BaSnO₂ (P4mm) was studied in rVV10 (remark: without LO-TO splitting), where its highest phonon wavenumber at q = 0 (without LO–TO splitting) equals 315 cm⁻¹. Within DFT (LDA), CuAu-ordered AgInSe₂ (P-4m2) (ε_biax = +3% in the (110) plane) (remark: without LO-TO splitting) is found to have a highest phonon wavenumber at q = 0 (without LO–TO splitting) of 209 cm⁻¹. Measurements on unstrained AgInSe2 (I-42d) find a highest zone-centre phonon of 219 cm⁻¹ (single crystal, polarised far-infrared reflectivity at room temperature).